When chalcopyrite ZnGeN2 is calculated with N12, the directionally averaged hole effective mass (harmonic mean) is 0.472 m_0, the GH is 102.8 GPa, the Young's modulus (Voigt–Reuss–Hill average) is 259.3 GPa, the single-crystal elastic constant C11 is 265.2 GPa and the single-crystal elastic constant C12 is 132.2 GPa.
We ran PET-MAD-S 1.6 (machine-learned potential) on Al5P2AsN2 in I-4m2 (at 3 GPa) and found that its cell volume per atom is 15.7 Å^3/atom.
When tetragonal Sr2CaBN3 in #123 is calculated with DFT-PBEsol, the calculated Eg is 0.82 eV.
We ran DFT-PBEsol on monoclinic KVBr6 in #12 and found that its E_form is -1.05 eV per atom.
When CaCd2GeSi in I4mm is calculated with DFT-HSE06 (remark: doubtful: it includes the strain energy of another functional's geometry), the E_form is -0.19 eV per atom.
We ran DFT-PBEsol on tetragonal YAg5Sb in #123 (remark: without LO-TO splitting) and found that its top zone-centre optical mode is 171 cm-1.
We ran DFT-PBEsol on orthorhombic SrMg2Se3 in #71 (lattice fixed to that of CaMg2Se3) and found that its lowest Γ-point phonon frequency excluding acoustic modes (imaginary reported as negative) is 64.56 cm-1, its mean high-frequency relative permittivity is 6.518 and its orientationally averaged refractive index in the long-wavelength limit is 2.553.
When cubic Ti6ZnSi in #200 is calculated with DFT-r2SCAN, the room-temperature resistivity is 85.0 μΩ cm.
We ran DFT-r2SCAN on cubic HfNb2O7 in #205 (pressure: 2 GPa) and found that its static relative permittivity is 10.3.
When hexagonal LiBeAs in #186 is calculated with r²SCAN0, the calculated Eg (direct) is 3.343 eV.
When hexagonal RuB in #187 is calculated with SOGGA, the cell volume per atom is 9.8 Å^3/atom.
We ran vdW-DF-cx on monoclinic Rb2LaYTe4 in #10 and found that its cell volume per atom is 38.3 Å^3/atom.
When orthorhombic Au2As in #71 is calculated with DFT-PBEsol, the cell volume per atom is 19.3 Å^3/atom.
When monoclinic Al4N2PAs in #8 is calculated with DFT-HSE06, the calculated Eg is 0.00 eV.
We ran DFT-PBEsol on monoclinic CSi7 in #8 and found that its cell volume per atom is 17.2 Å^3/atom.
When cubic Co3CdN in #221 is calculated with M06-SX, the largest atomic spin magnetic moment is 1.459 μ_B.
We ran DFT-PBEsol on CaSn2Sb in P4/mmm (-1.5% biaxial strain in the (001) plane) and found that its DOS within ~0.2 eV of EF is 0.492 states/eV per atom and its mean biaxial stress (tension positive) is -1.547 GPa.
When cubic Na3BiS4 in #217 is calculated with r²SCAN+D4, the electron effective mass m* is 0.64 m_0.
We ran DFT-PBEsol on rhombohedral FrYSe2 in #166 (-0.8% uniaxial strain parallel to [11-20]) (remark: without LO-TO splitting) and found that its top zone-centre optical mode is 202 cm-1.
When cubic IrRhZnAl in #216 ((110) plane strained biaxially by -2.4%, remaining dimensions unchanged) is calculated with LAK, the DOS within ~0.2 eV of EF is 0.219 states/eV per atom and the ⟨vF⟩ is 10.27 10⁵ m/s.
We ran PET-MAD-S 1.6 (machine-learned potential) on orthorhombic BaPb3Te4 in #65 and found that its cell volume per atom is 37.1 Å^3/atom.
When trigonal CdZn5S4Se2 in #156 (+4.5% [0001]/[11-20] shear strain) is calculated with DFT-PBEsol, the lowest Γ-point phonon frequency excluding acoustic modes (imaginary reported as negative) is 30.69 cm-1, the mean high-frequency relative permittivity is 6.598 and the orientationally averaged refractive index in the long-wavelength limit is 2.569.
When orthorhombic Sc2ZrRu3Si3 in #38 is calculated with DFT-HSE06, the cell volume per atom is 15.3 Å^3/atom.
We ran DFT-r2SCAN on triclinic Mg2SiGeP3Bi in #1 and found that its calculated Eg is 1.21 eV.
We ran DFT-HSE06 on orthorhombic Li2MgCl4 in #65 and found that its maximum zone-centre phonon frequency ω_max of the modelled cell is 380.1 cm-1.
We ran optB88-vdW on L12 VPd3 and found that its net spin moment is 0.32 μB per atom.
We ran MACE-MPA-0 (machine-learned potential) on tetragonal TiAu4 in #87 and found that its lowest Γ-point phonon frequency excluding acoustic modes (imaginary reported as negative) is 58.13 cm-1.
We ran optPBE-vdW on cubic Ba2LuPO6 in #225 and found that its lowest Γ-point phonon frequency excluding acoustic modes (imaginary reported as negative) is 135.2 cm-1.
Measurements on BN (hexagonal (layered), P63/mmc) find a smallest direct gap of 6.42 eV (film, 300 K, photocurrent excitation spectroscopy). We ran HLE17 on hexagonal BN in #187 and found that its calculated Eg (direct) is 5.265 eV.
When Ba2MnTeO6 in Fm-3m is calculated with PBE0 (remark: not the ground state), the lowest Γ-point phonon frequency excluding acoustic modes (imaginary reported as negative) is 101.9 cm-1.
When tetragonal LaPdMnGe2 in #119 is calculated with WC, the DOS within ~0.2 eV of EF is 0.474 states/eV per atom, the spin polarization near the Fermi level is -1.43 % and the largest atomic spin magnetic moment is 3.468 μ_B.
When orthorhombic RhPt3 in #47 is calculated with RPA@r²SCAN, the E_form is -0.03 eV per atom.